DFT results

| compound | symmetry | system | observed | theory | result |
|---|---|---|---|---|---|
| Bi3Te2Se | P3m1 | - | - | GFN1-xTB (tight binding) | second-order elastic constant C44 27.14 GPa; polycrystalline Poisson's ratio ν (Hill average) 0.375 |
| ordered Cd₀.₈Zn₀.₂Te | Imm2 | -3% isotropic strain within the (001) plane | - | bond-order (force field) | energy difference ΔE with respect to the unstrained lattice 9.966 meV atom⁻¹; average in-plane normal stress (+ tensile, − compressive) -1.611 GPa |
| VNbS4 | P-6m2 | -2.4% biaxial strain in the (0001) plane | - | rVV10 | lattice constant a 3.223 Å; cell length c 12.27 Å; ρ 4.093 g cm⁻³; average nearest-neighbor distance ⟨d_NN⟩ 2.428 Å; min. Nb–1NN distance 2.472 Å; longest Nb bond length in the first coordination shell 2.472 Å |
| orthorhombic chromium monoboride | - | +0.8% isotropic strain within the (001) plane | CrB (Cmcm): a = 2.978, b = 7.87, c = 2.935 Å (on the paper's own axes); unstrained CrB (orthorhombic (ξ), Cmcm): density = 6.05 g/cm³ (pycnometry) | GGA-PBEsol | lattice constant a 2.916 Å; b 7.836 Å; cell length c 2.881 Å; ρ 6.338 g cm⁻³; average nearest-neighbor distance ⟨d_NN⟩ 1.955 Å; min. Cr–1NN distance 2.143 Å |
| CaCdGeP2 | P63mc | -2% uniaxial strain along [11-20] | - | SevenNet-l3i5 (machine-learned potential) | lowest ω_opt(Γ) (< 0 if imaginary) 21.58 cm-1 |
| tantalum(IV) telluride | P6₃/mmc | - | TaTe2 (C2/m): volume = 26.32 Å³/atom (diffraction) | DFT-LDA | mean atomic volume 25.2 Å³/atom |
| SiZrO₄ | I4̄m2 | -3.6% isotropic strain within the (001) plane | unstrained SiZrO4 (I41/amd): volume = 10.94 Å³/atom (diffraction) | GGA-PBE | mean atomic volume 11.3 Å³/atom |
| ordered Zr₀.₄Ti₀.₆N | R3̄m | (0001) biaxial strain, ε_∥ = +1%, ε_⊥ = 0 | - | GGA-PBE | mean density of states in a window of roughly ±0.2 eV centred on E_F 0.418 states/eV per atom; energy difference ΔE with respect to the unstrained lattice 3.592 meV atom⁻¹; average in-plane normal stress (+ tensile, − compressive) 5.592 GPa |